Simulation summary

Formula & Space group & Case & Method & Cell volume per atom [Å³ per atom] & lab value \\
\hline
Ba$_2$O$_6$SnZr & P4/mmm & - & GGA-PBEsol & 14.3 & - \\
IrMn$_3$Mo$_3$Pt & Pm & (001) biaxial strain, ε = +1.5% & DFT-LDA & 13.3 & - \\
GeMg$_2$N$_4$Si & Pc & +2.4% uniaxial deformation along [100] & GGA-PBEsol & 11.4 & - \\
TiVO4 & Pc & -2.25% uniaxial strain along [010] & GGA-PBEsol & 10.0 & - \\
HfN$_6$Ti$_3$Zr$_2$ & P3m1 & - & SevenNet-0 (machine-learned potential) & 10.9 & - \\
CoNb$_3$Ni$_4$Si$_4$ & Pm & - & GGA-PBEsol & 12.7 & - \\
PbSrSn2O6 & Fm-3m & - & r2SCAN meta-GGA & 13.5 & - \\
Mg2Si & Fm-3m & - & SevenNet-0 (machine-learned potential) & 21.5 & volume = 21.22 Å³/atom (diffraction) \\
GeIr$_3$PdSi$_3$ & Pm & - & GGA-PBE & 15.1 & - \\
Ba$_2$CoO$_6$S & C2 & - & PBE+U & 12.8 & - \\
AuCsF$_6$Mn & Imma & - & PBE+U & 18.0 & - \\
Se$_4$TiZr & P$\bar{4}$m2 & - & GGA-PBEsol & 22.0 & Se4TiZr (P2/m): volume = 23.13 Å³/atom (diffraction) \\
O$_6$ReW & P4/mmm & - & GGA-PBEsol & 13.6 & - \\
AsKO$_2$ & Pbcm & (100) biaxial strain, ε = +2% & GGA-PBEsol & 18.5 & unstrained AsKO2 (Pbcm): volume = 18.03 Å³/atom (diffraction) \\
diamond-cubic Ge & Fd-3m & - & Tersoff (force field) & 22.6 & volume = 22.64 Å³/atom (298 K, diffraction) \\
Ba2ScTaO6 & P4/mmm & - & PET-OMat-S (machine-learned potential) & 14.4 & - \\